Simulation summary

Ag2CeCaCl8 in P2/m | r²SCAN+rVV10 | volume: 26.4 Å³ per atom
BiCuPd2 in P4/mmm | DFT (r2SCAN) | volume: 17.0 Å³ per atom
GaIn2Mg6 in P-62m | DFT (r2SCAN) | volume: 21.7 Å³ per atom
Co3LaP2 in Pmmn | DFT (r2SCAN) | volume: 14.1 Å³ per atom
C7H5AgN2 in P21/c | r²SCAN+rVV10 | volume: 9.9 Å³ per atom
C6H5NO2S3 in P2_1/c | r²SCAN+rVV10 | volume: 11.9 Å³ per atom [experimental value: volume 12.37 Å³/atom (150 K, diffraction)]
CsGeVF6 in P1 | r²SCAN+U | volume: 18.8 Å³ per atom
Ag3Ca4Li in Pmm2 | DFT (r2SCAN) | volume: 27.7 Å³ per atom
RuCuSr2O6 in C2/m | DFT (r2SCAN) | volume: 11.9 Å³ per atom
YbIrIn5 in P4/mmm | DFT (r2SCAN) | volume: 22.9 Å³ per atom [experimental value: volume 22.57 Å³/atom (diffraction)]
Ga8AuY2 in P4/mmm | DFT (r2SCAN) | volume: 19.2 Å³ per atom
Sc8CAs3Se4 in R-3m | DFT (r2SCAN) | volume: 19.5 Å³ per atom
AlAg4La in F-43m | DFT (r2SCAN) | volume: 20.5 Å³ per atom
ZrPdIn2 in Cmcm | DFT (r2SCAN) | volume: 20.3 Å³ per atom
Zr2I3Cl3 in Amm2 | r²SCAN+rVV10 | volume: 33.8 Å³ per atom
Ga3AsS3 in Cm | DFT (r2SCAN) | volume: 22.6 Å³ per atom
C5H18B9N in P-1 | r²SCAN+rVV10 | volume: 8.6 Å³ per atom [experimental value: volume 9.06 Å³/atom (160 K, diffraction)]
KNaAl2O9As2 in Pnma | DFT (r2SCAN) | volume: 12.9 Å³ per atom [experimental value: volume 12.90 Å³/atom (diffraction)]
RuGdCa2O6 in Pc | DFT (r2SCAN) | volume: 12.8 Å³ per atom
VAcLiN3 in Cmcm | DFT (r2SCAN) | volume: 12.3 Å³ per atom
AuIrZr4 in F-43m | DFT (r2SCAN) | volume: 20.9 Å³ per atom
Cd4CaF10 in I4/mmm | DFT (r2SCAN) | volume: 13.1 Å³ per atom
V3MgO4F4 in Pm | r²SCAN+U | volume: 11.6 Å³ per atom
In2IrSc8 in Immm | DFT (r2SCAN) | volume: 22.5 Å³ per atom
Au3Sr2Sb in Fmmm | DFT (r2SCAN) | volume: 26.9 Å³ per atom
Pu2LiNaBr8 in P2/m | r²SCAN+rVV10 | volume: 31.6 Å³ per atom
WCaON2 in P1 | DFT (r2SCAN) | volume: 12.1 Å³ per atom
CrRbSe2 in R3m | DFT (r2SCAN) | volume: 24.9 Å³ per atom
GaNi16Sr2 in R3m | DFT (r2SCAN) | volume: 13.0 Å³ per atom
Ti2NiO5 in C2/c | r²SCAN+U | volume: 10.5 Å³ per atom
Pb2PoS in R-3m | r²SCAN+rVV10 | volume: 30.9 Å³ per atom
Cs2LiScBr6 in R-3m | r²SCAN+rVV10 | volume: 31.4 Å³ per atom